1. zinc-blende BN: BEEF-vdW calculated smallest valence-to-conduction band separation at the same k-point 8.94 eV; vs lab value: BN (hexagonal (layered), P63/mmc): smallest direct gap 6.42 eV (film, 300 K, photocurrent excitation spectroscopy)
2. wurtzite AlN, on the r2SCAN structure: QSGW with the vertex calculated smallest valence-to-conduction band separation at the same k-point 6.58 eV; vs lab value: band gap 6.02 eV (wurtzite, 298 K)